PBEsol predicts that Cu3I2ClBr6 [C2/m] (remark: without LO-TO splitting) has a highest phonon wavenumber at q = 0 (without LO–TO splitting) of 212 cm⁻¹.
r2SCAN predicts that CrB-type niobium monoboride [Cmcm] ((001) in-plane biaxial strain of +1.5%) has a reflectance (589 nm) of 52.39 %, a refractive index at a wavelength of 589 nm of 3.187, an optical constant k at λ = 589 nm of 3.041, a refractive index at a wavelength of 193 nm of 1.899 and an optical constant k at λ = 193 nm of 2.241.
MS1 gives NbV2Sb [Cmcm] a DOS near E_F (about ±0.2 eV) of 0.789 states/eV per atom.
HSE06 gives ordered Cd0.2Zn0.8O [Immm] a calculated E_g of 2.0 eV.
r2SCAN predicts that Pb2CrWO6 [Fm-3m] has a magnetic moment of 0.2 μ_B/atom.
r2SCAN predicts that PbMgSe2 [Pmc21] has a ΔH_f of -1.0 eV per atom.
PET-MAD-S 1.6 (machine-learned potential) gives Ga3Au4Zr2 [C2/m] (remark: without LO-TO splitting) a highest phonon wavenumber at q = 0 (without LO–TO splitting) of 210 cm⁻¹.
Measurements on C6H10Cl4N4Pt (P-1) at ambient pressure find a volume of 12.77 Å³/atom (293 K, diffraction). rVV10 predicts that C6H10Cl4N4Pt [P-1] (pressure: 1 GPa) has a V/N of 12 Å³/atom.
r2SCAN gives Pt5Mo [P-62m] (remark: doubtful: it includes the strain energy of another functional's geometry) a ΔH_f of -0.2 eV per atom.
HSE06 gives GaIn4B2P7 [Imm2] ((010) in-plane biaxial strain of +1%) a threshold energy for strong absorption (10 per micrometer) of 2.714 eV, a reflectance (589 nm) of 31.22 %, a refractive index at a wavelength of 589 nm of 3.528, an optical constant k at λ = 589 nm of 0.129, a refractive index at a wavelength of 193 nm of 1.856 and an optical constant k at λ = 193 nm of 2.931.
LDA gives ordered Zr0.5Ti0.5NiAuAl [P3m1] a ΔH_f of -0.6 eV per atom.
Measurements on PbSe (Fm-3m) find a volume of 28.71 Å³/atom (diffraction). MS-B86bl predicts that PbSe (lead(II) selenide) [Pm-3m] has a V/N of 27 Å³/atom.
LDA (VWN) gives Li2ScRuO6 [Fm-3m] a DOS near E_F (about ±0.2 eV) of 0.311 states/eV per atom.
PET-OMat-S (machine-learned potential) predicts that SnInAu6 [Cmmm] (+0.75% shear deformation between [100] and [010]) has an energy relative to the unstrained structure of 0.046 meV atom⁻¹ and a shearing stress of 0.107 GPa.
r2SCAN predicts that Al2Co6BC [R-3m] has a ΔH_f of -0.2 eV per atom.
r2SCAN predicts that Al2GaMn [I4/mmm] (remark: doubtful: it includes the strain energy of another functional's geometry) has a ΔH_f of -0.2 eV per atom.
PBEsol gives AlKS2 [C2] a ΔH_f of -1.3 eV per atom.
Experimentally, IrGe (Pnma) has a formation enthalpy of -66.2 kJ/mol (by direct synthesis calorimetry). r2SCAN predicts that IrGe [P63/mmc] has a ΔH_f of -0.3 eV per atom.
r2SCAN+rVV10 gives CuSiS2Se [C2/m] ((001) in-plane biaxial strain of +2.4%) a cell length a of 13.04 Å, a lattice parameter b of 3.469 Å, a cell parameter along the c axis of 9.410 Å, a ρ of 3.682 g/cm^3, an average nearest-neighbour interatomic distance of 2.202 Å and a minimum distance from Se to its nearest neighbors of 2.280 Å.
r2SCAN predicts that PtCoO4 [I4_1md] (in the ferromagnetic phase) has a cell length a of 6.264 Å, a cell parameter along the c axis of 6.098 Å, a ρ of 8.827 g/cm^3 and an average nearest-neighbour interatomic distance of 1.912 Å.
PBEsol+U gives ordered Hg0.25Zn0.75Se [P-4m2] a calculated smallest valence-to-conduction band gap at the same k-point of 0.474 eV.
PBEsol gives Sr4Te3 [R-3m] (-1.6% uniaxial deformation along [1-100]) a V/N of 39 Å³/atom.
r2SCAN+rVV10 predicts that TiHfSi [P4/nmm] has a DOS near E_F (about ±0.2 eV) of 0.749 states/eV per atom.
mBEEF predicts that Ba2FePtO6 [Fm-3m] (remark: doubtful: it includes the strain energy of another functional's geometry) has a ΔH_f of -1.9 eV per atom.